Task: estimate the r²SCAN+D4 result for SbAl₅PAs₅ (Cm).
Answer: mean atomic volume 23 A^3/atom

Q: What does rigid-ion Morse (force field) give for MgAl₂SnO₆ (R32)?
A: The mean atomic volume is 10 A^3/atom.

Task: estimate the GFN1-xTB (tight binding) result for NbMoS₃Se (P3m1) (+2.4% equibiaxial strain in (0001)).
Answer: mean atomic volume 18 A^3/atom

Task: estimate the DFT (r2SCAN) result for PbAg₄Sb₂ (R3̄m).
Answer: mean atomic volume 23 A^3/atom

Q: What does DFT (PBE) give for CdHg₃S₂Se₂ (P3m1) (pressurized to 8 GPa)?
A: The mean atomic volume is 25 A^3/atom.

Task: estimate the r²SCAN+D4 result for orthorhombic SiS₂ (Ibam) (+0.8% equibiaxial strain in (001)).
Answer: mean atomic volume 25 A^3/atom
Measurements on unstrained SiS2 (Ibam) find a volume of 24.65 Å³/atom (diffraction).

Q: What does DFT (r2SCAN) give for Ga₃PAs₂ (Cc)?
A: The mean atomic volume is 22 A^3/atom.

Q: What does DFT (PBE) give for TaW (Pm-3m)?
A: The mean atomic volume is 17 A^3/atom.